Computed values

At the DFT (r2SCAN) level, As$_3$Ga$_2$K$_2$ (P2$_1$/c, no. 14) (under uniaxial strain of +2.25% in the [100] direction, other dimensions fixed) shows a calculated minimum vertical band gap of 1.495 eV.

According to r2SCANh, Hf2ZrTiO8 (P-42m) has a calculated minimum vertical band gap of 4.840 eV.

At the DFT (r2SCAN) level, Ba$_2$O$_6$TlV (R$\bar{3}$, no. 148) (constrained to the Ba$_2$TlNbO$_6$ lattice) shows a calculated minimum vertical band gap of 1.209 eV.

According to PBE0, Al$_2$Se$_3$ (Imm2, no. 44) has a calculated minimum vertical band gap of 3.211 eV. Experimentally, Al2Se3 (defect wurtzite, P63mc) has a band gap of 3.1 eV (300 K).

At the hybrid DFT (HSE06) level, ordered K$_{0.5}$Li$_{0.5}$NbS$_3$ (R3, no. 146) ((10$\bar{1}$0) plane strained biaxially by +2%) shows a calculated minimum vertical band gap of 2.102 eV.

At the N12 level, WSe3O12 (C2) (+2% uniaxial strain along [001]) (remark: doubtful: the gap is so narrow that the bands may be crossed or inverted) shows a calculated minimum vertical band gap of 0.152 eV.

At the DFT (r2SCAN) level, β-cristobalite SiO2 (I-42d) (-1.2% biaxial strain in the (100) plane) shows a calculated minimum vertical band gap of 6.638 eV. In the lab, unstrained SiO2 (P42/mnm) shows an optical gap of 8.75 eV (single crystal, 290 K, optical absorption threshold).

According to hybrid DFT (HSE06), Zn7Se6Te (R3m) has a calculated minimum vertical band gap of 1.428 eV.

At the DFT (r2SCAN) level, BrCl$_2$Li$_2$Rb (Immm, no. 71) shows a calculated minimum vertical band gap of 5.648 eV.

At the PBE0 level, SnGa4S7 (Pc) shows a calculated minimum vertical band gap of 4.207 eV. In the lab, it shows a band gap of 3.1 eV.

According to HSE12s, Mg4SiGeO8 (F-43m) has a calculated minimum vertical band gap of 6.420 eV.

According to hybrid DFT (HSE06), ScGa2AlN4 (I-4) has a calculated minimum vertical band gap of 4.429 eV.

At the AM05 level, Ni$_2$O$_6$ScTa (R3, no. 146) shows a calculated minimum vertical band gap of 0.935 eV.

At the hybrid DFT (HSE06) level, O$_6$Sb$_2$W (C2/m, no. 12) shows a calculated minimum vertical band gap of 2.302 eV. Experiment gives O6Sb2W (P-1) a band gap of 2.42 eV (nanostructure, UV-vis absorption edge of a suspension).

At the hybrid DFT (HSE06) level, BeCd$_4$MgSe$_6$ (P3m1, no. 156) shows a calculated minimum vertical band gap of 1.836 eV.

According to DD-r2SCANH+SOC, Zr2Pt2GaBi (I-42d) (+2% biaxial strain in the (110) plane, other dimensions held) has a calculated minimum vertical band gap of 1.065 eV.

According to HSE06+D3, body-centered cubic Ar (at 2 GPa) has a calculated minimum vertical band gap of 10.57 eV. Experiment gives Ar (Fm-3m) at ambient pressure a band gap of 14.2 eV (exciton series limit in absorption and reflection).

According to hybrid DFT (HSE06), kesterite Cu2ZnGeS4 (I-4) has a calculated minimum vertical band gap of 1.954 eV and a median optical transition energy of 6.360 eV. As measured, Cu2ZnGeS4 (I-4) has a band gap of 2.25 eV (single crystal, spectroscopic ellipsometry at room temperature).

According to DFT (PBEsol), Ag$_2$Se$_2$SiTe$_2$Zn (C2, no. 5) (uniaxially strained by -2% along [100]) has a calculated minimum vertical band gap of 0.279 eV.

According to HSE06+D3(BJ), SiAs (R3m) (on the lattice of SiP) (remark: doubtful: the gap is so narrow that the bands may be crossed or inverted) has a calculated minimum vertical band gap of 2.761 eV. In experiments on unstrained SiAs (C2/m), the band gap is 1.45 eV (powder, diffuse reflectance).

At the sX-LDA level, BaBiLi (P6$_3$/mmc, no. 194) (sheared by +5.4% between the [0001] and [1$\bar{1}$00] axes) shows a calculated minimum vertical band gap of 0.710 eV.

According to rev-vdW-DF2, GaSSeTl (P6$_3$mc, no. 186) (under uniaxial strain of +3.6% in the [11$\bar{2}$0] direction, other dimensions fixed) (remark: doubtful: the gap is so narrow that the bands may be crossed or inverted) has a calculated minimum vertical band gap of 0.163 eV.

At the r2SCAN0 level, C$_6$H$_8$N$_2$O$_2$ (P2$_1$/c, no. 14) shows a calculated minimum vertical band gap of 4.210 eV.

According to HSE06@PBE, an atomically thin sheet of BiGeS$_4$Sb has a calculated minimum vertical band gap of 1.181 eV.